When GaAl2N3 (P3m1) (-2% biaxial strain in the (0001) plane) is calculated with PBEsol, the calculated smallest direct gap is 3.021 eV. In experiments on GaAl2N3 (alloy, P63mc), the band gap is 4.87 eV (film, optical transmittance and reflectance).

We ran GLLB-SC on antifluorite rubidium selenide and found that its calculated smallest direct gap is 5.370 eV.

When K2Te (Fm-3m) (at 4.5 GPa) is calculated with HSE06@PBE, the calculated smallest direct gap is 3.666 eV.

We ran GW (G0W0 from PBEsol) on cubic boron phosphide (uniaxial ε_[111] = +2.4%, ε⊥ = 0) and found that its calculated smallest direct gap is 3.911 eV. Measurements on BP (F-43m) find a smallest direct gap of 4.25 eV (film, photo- and electroreflectance).

When cubic diamond (carbon) is calculated with GW (G0W0 from PBE), the calculated smallest direct gap is 7.378 eV. When C (Fd-3m) is measured, the smallest direct gap is 7.02 eV (diamond, single crystal, 295 K, reflectance).

When cubic ceria is calculated with LDA, the calculated smallest direct gap is 2.073 eV. Measurements on it find a smallest direct gap of 3.37 eV (fluorite, powder, diffuse reflectance).

When antifluorite rubidium sulfide (Fm-3m, cubic) (under 6 GPa) is calculated with HSE03, the calculated smallest direct gap is 3.905 eV.

We ran PBEsol on rock-salt strontium telluride and found that its calculated smallest direct gap is 2.288 eV. In experiments on it, the smallest direct gap is 3.6 eV (optical spectroscopy).

We ran HSE06@PBE on cubic perovskite CsCdBr3 (Pm-3m) and found that its calculated smallest direct gap is 2.209 eV. When CsCdBr3 (P63/mmc) is measured, the optical gap is 4.1 eV (experimental value quoted from earlier work).

We ran HSE06 on TiSi2C3 (P3m1, trigonal) (-0.75% equibiaxial strain in (0001)) and found that its calculated smallest direct gap is 2.067 eV.

When half-Heusler TiPtGe (under 12 GPa) is calculated with LDA, the calculated smallest direct gap is 1.869 eV.

We ran LDA on zinc-blende aluminum arsenide (F-43m, cubic) (+1.5% [110] uniaxial strain) and found that its calculated smallest direct gap is 1.862 eV. In experiments on unstrained AlAs (zinc blende, F-43m), the smallest direct gap is 3.03 eV (300 K).